| crystal | symmetry | functional | result | measured |
|---|---|---|---|---|
| NbSi3C4 | P3m1 | PET-OMat-S (machine-learned potential) | G_Hill 103.9 GPa; Hill Young's modulus E_H 264.7 GPa; elastic constant C11 388.1 GPa; elastic constant C12 109.5 GPa; elastic constant C13 78.76 GPa; elastic constant C33 446.2 GPa | - |
| PtCs₂I₆ | Fm3̄m | GGA-PBE | G_Hill 6.45 GPa; Hill Young's modulus E_H 16.73 GPa; elastic constant C11 19.43 GPa; elastic constant C12 10.89 GPa; elastic constant C44 8.50 GPa | - |
| cubic GaSb | - | GGA-PBE | G_Hill 28.87 GPa; Hill Young's modulus E_H 71.55 GPa; elastic constant C11 73.17 GPa; elastic constant C12 32.04 GPa; elastic constant C44 36.23 GPa; Poisson's ratio (Hill) 0.239 | shear modulus = 34.2 GPa (isotropic average of measured elastic constants), Young's modulus = 76 GPa (cubic, 298 K), C11 = 88.5 GPa (cubic, 298 K), C12 = 41.2 GPa (single crystal, 298 K, adiabatic), C44 = 43.16 GPa (single crystal, 298 K), Poisson's ratio = 0.31 (zincblende) |
| NaInO | P4/mmm | SevenNet-0 (machine-learned potential) | G_Hill 25.89 GPa; Hill Young's modulus E_H 64.71 GPa; highest zone-center phonon frequency of the computed cell 255.8 cm⁻¹ | - |
| MoSeTe | P6̄m2 | rev-vdW-DF2 | G_Hill 33.43 GPa; Hill Young's modulus E_H 80.47 GPa; elastic constant C11 151.4 GPa; elastic constant C12 35.87 GPa; elastic constant C13 12.41 GPa | - |
| Al₆CuNiTi₂Co₂ | Pmm2 | MACE-MPA-0 (machine-learned potential) | G_Hill 64.72 GPa; Hill Young's modulus E_H 169.3 GPa | - |
| TiSiO₄ | F4̄3m | SevenNet-l3i5 (machine-learned potential) | G_Hill 24.25 GPa; Hill Young's modulus E_H 67.55 GPa; elastic constant C11 126.2 GPa; elastic constant C12 94.51 GPa; elastic constant C44 32.29 GPa | - |
| TaNbC2 | P-6m2 | PET-OMat-S (machine-learned potential) | G_Hill 133.6 GPa; Hill Young's modulus E_H 346.9 GPa; elastic constant C11 498.8 GPa; elastic constant C12 153.8 GPa; elastic constant C13 200.4 GPa; elastic constant C33 468.3 GPa | - |